Computed values

DFT (LDA) predicts that S (space group No. 63) (at p = 4 GPa) has a volume of 18.7 Å³ per atom. In experiments on S (Fddd) at ambient pressure, the volume is 25.76 Å³/atom (298 K, diffraction).